Calculated properties

Li2O3Si (#36)
functional: r²SCAN
mean lattice thermal conductivity at 300 K: 11.95 W/(m K)
mean lattice thermal conductivity at 300 K with a single isotope of each element: 12.08 W/(m K)

CaF2 (#225)
functional: PET-OMAD-S (machine-learned potential)
mean lattice thermal conductivity at 300 K: 8.867 W/(m K)
mean lattice thermal conductivity at 300 K with a single isotope of each element: 8.911 W/(m K)
measured: thermal conductivity = 9.71 W/(m K) (298 K)

CdHg4S5 (#119)
functional: r²SCAN
remark: doubtful
mean lattice thermal conductivity at 300 K: 0.768 W/(m K)
lattice thermal conductivity across the c axis at 300 K: 0.814 W/(m K)
mean lattice thermal conductivity at 300 K with a single isotope of each element: 0.771 W/(m K)

zircon (O4SiZr)
functional: PBEsol
mean lattice thermal conductivity at 300 K: 21.27 W/(m K)
lattice thermal conductivity across the c axis at 300 K: 20.22 W/(m K)
lattice thermal conductivity along the c axis at 300 K: 23.38 W/(m K)
mean lattice thermal conductivity at 300 K with a single isotope of each element: 21.67 W/(m K)
measured: thermal conductivity = 6 W/(m K) (zircon), thermal conductivity = 0.0401 W/(cm K), or 4.01 W/(m K) (zircon, single crystal, in the basal plane, 318.7 K, natural crystal with some impurity), thermal conductivity = 4.8 W/(m K) (zircon, along c, 298 K)

Li3PTe4 (#215)
functional: PBEsol
remark: doubtful: two programs disagree under PBEsol
mean lattice thermal conductivity at 300 K: 0.789 W/(m K)
mean lattice thermal conductivity at 300 K with a single isotope of each element: 0.792 W/(m K)

SnSi5 (I-4m2), at 3 GPa
functional: PET-OMAD-S (machine-learned potential)
mean lattice thermal conductivity at 300 K: 26.40 W/(m K)
lattice thermal conductivity across the c axis at 300 K: 31.13 W/(m K)
mean lattice thermal conductivity at 300 K with a single isotope of each element: 28.06 W/(m K)

GaN
functional: PET-OMAD-S (machine-learned potential)
mean lattice thermal conductivity at 300 K: 214.4 W/(m K)
lattice thermal conductivity across the c axis at 300 K: 217.1 W/(m K)
lattice thermal conductivity along the c axis at 300 K: 209.0 W/(m K)
mean lattice thermal conductivity at 300 K with a single isotope of each element: 280.7 W/(m K)
measured: thermal conductivity = 2.2 W/(cm K) (n-type), thermal conductivity = 2 W/(cm K), or 200 W/(m K) (single crystal, 1e+18 carriers per cm³, in the basal plane, 298 K, n-type, laser flash), thermal conductivity = 2 W/(cm K), or 200 W/(m K) (single crystal, 1e+18 carriers per cm³, along c, 298 K, n-type, laser flash)

Mg2STe (#122)
functional: PET-OMat-S (machine-learned potential)
mean lattice thermal conductivity at 300 K: 7.625 W/(m K)
lattice thermal conductivity across the c axis at 300 K: 7.794 W/(m K)
lattice thermal conductivity along the c axis at 300 K: 7.288 W/(m K)
mean lattice thermal conductivity at 300 K with a single isotope of each element: 7.887 W/(m K)

MgZnO2 (I41/amd)
functional: PET-OMAD-S (machine-learned potential)
mean lattice thermal conductivity at 300 K: 11.74 W/(m K)
lattice thermal conductivity across the c axis at 300 K: 11.66 W/(m K)
lattice thermal conductivity along the c axis at 300 K: 11.88 W/(m K)
mean lattice thermal conductivity at 300 K with a single isotope of each element: 11.88 W/(m K)

Al2InN4Sc (#10), at a pressure of 6 GPa
functional: PET-MAD-S 1.6 (machine-learned potential)
mean lattice thermal conductivity at 300 K: 19.55 W/(m K)
mean lattice thermal conductivity at 300 K with a single isotope of each element: 19.58 W/(m K)

CdHg2Se3 (#156)
functional: PBEsol
remark: doubtful: two programs disagree under PBEsol
mean lattice thermal conductivity at 300 K: 1.384 W/(m K)
lattice thermal conductivity across the c axis at 300 K: 1.406 W/(m K)
lattice thermal conductivity along the c axis at 300 K: 1.340 W/(m K)
mean lattice thermal conductivity at 300 K with a single isotope of each element: 1.391 W/(m K)

AlPS4 (#82)
functional: r²SCAN
remark: doubtful: two programs disagree under PBEsol
mean lattice thermal conductivity at 300 K: 8.977 W/(m K)
lattice thermal conductivity across the c axis at 300 K: 8.358 W/(m K)
lattice thermal conductivity along the c axis at 300 K: 10.22 W/(m K)
mean lattice thermal conductivity at 300 K with a single isotope of each element: 9.060 W/(m K)

iridarsenite (IrAs2) (P21/c)
functional: PET-OMat-S (machine-learned potential)
mean lattice thermal conductivity at 300 K: 26.83 W/(m K)
mean lattice thermal conductivity at 300 K with a single isotope of each element: 26.94 W/(m K)

Ga2AsP (P-4m2), 2 + 2 superlattice
functional: r²SCAN
mean lattice thermal conductivity at 300 K: 37.34 W/(m K)
lattice thermal conductivity across the c axis at 300 K: 40.21 W/(m K)
lattice thermal conductivity along the c axis at 300 K: 31.60 W/(m K)
mean lattice thermal conductivity at 300 K with a single isotope of each element: 38.40 W/(m K)
measured: GaP0.5As0.5 (alloy, F-43m): thermal conductivity = 0.14 W/(cm K) (polycrystal, 273 K, Te-, Se- or Si-doped, n = 2-4e18 cm-3)

InN4Sc3 (#221)
functional: PET-OMat-S (machine-learned potential)
mean lattice thermal conductivity at 300 K: 14.46 W/(m K)
mean lattice thermal conductivity at 300 K with a single isotope of each element: 14.47 W/(m K)

CaF8Sr3 (#221)
functional: PBEsol
mean lattice thermal conductivity at 300 K: 4.413 W/(m K)
mean lattice thermal conductivity at 300 K with a single isotope of each element: 4.418 W/(m K)

chalcostibite CuS2Sb (#62), -2.4% (100) biaxial strain
functional: PET-OMat-S+D3(BJ) (machine-learned potential)
mean lattice thermal conductivity at 300 K: 3.738 W/(m K)
mean lattice thermal conductivity at 300 K with a single isotope of each element: 3.754 W/(m K)
measured: unstrained CuS2Sb (Pnma): thermal conductivity = 1.5 W/(m K) (300 K)

LaNbO4 (#141)
functional: PET-OMat-S (machine-learned potential)
mean lattice thermal conductivity at 300 K: 4.320 W/(m K)
lattice thermal conductivity across the c axis at 300 K: 3.652 W/(m K)
lattice thermal conductivity along the c axis at 300 K: 5.657 W/(m K)
mean lattice thermal conductivity at 300 K with a single isotope of each element: 4.324 W/(m K)

wurtzite SZn (#186), [11-20] axis strained uniaxially by -2.4%
functional: PET-OMAD-S (machine-learned potential)
mean lattice thermal conductivity at 300 K: 41.64 W/(m K)
lattice thermal conductivity across the c axis at 300 K: 41.34 W/(m K)
lattice thermal conductivity along the c axis at 300 K: 42.25 W/(m K)
mean lattice thermal conductivity at 300 K with a single isotope of each element: 47.49 W/(m K)
measured: unstrained SZn (phase not stated): thermal conductivity = 27 W/(m K) (grade SZn(m)); unstrained SZn (sphalerite, F-43m): thermal conductivity = 26.6 W/(m K) (single crystal, 273 K); unstrained SZn (wurtzite, P63mc): thermal conductivity = 27 W/(m K) (in the basal plane)

ILaLiN (#160)
functional: r²SCAN
mean lattice thermal conductivity at 300 K: 2.765 W/(m K)
lattice thermal conductivity across the c axis at 300 K: 3.670 W/(m K)
lattice thermal conductivity along the c axis at 300 K: 0.956 W/(m K)
mean lattice thermal conductivity at 300 K with a single isotope of each element: 2.768 W/(m K)

2H delafossite AgAlO2, +2% (0001) biaxial strain
functional: PET-OMAD-S (machine-learned potential)
mean lattice thermal conductivity at 300 K: 29.59 W/(m K)
lattice thermal conductivity across the c axis at 300 K: 29.80 W/(m K)
lattice thermal conductivity along the c axis at 300 K: 29.18 W/(m K)
mean lattice thermal conductivity at 300 K with a single isotope of each element: 29.92 W/(m K)

Ge3N4 (#220)
functional: PET-OMat-S (machine-learned potential)
mean lattice thermal conductivity at 300 K: 64.38 W/(m K)
mean lattice thermal conductivity at 300 K with a single isotope of each element: 74.03 W/(m K)

Mg2O4Sn (#55)
functional: PET-OMat-S (machine-learned potential)
mean lattice thermal conductivity at 300 K: 6.878 W/(m K)
mean lattice thermal conductivity at 300 K with a single isotope of each element: 6.984 W/(m K)

Ga2GeN4Zn (#121), +3% (001) biaxial strain
functional: PET-MAD-S 1.6+D3(BJ) (machine-learned potential)
mean lattice thermal conductivity at 300 K: 72.54 W/(m K)
lattice thermal conductivity across the c axis at 300 K: 73.28 W/(m K)
lattice thermal conductivity along the c axis at 300 K: 71.06 W/(m K)
mean lattice thermal conductivity at 300 K with a single isotope of each element: 79.53 W/(m K)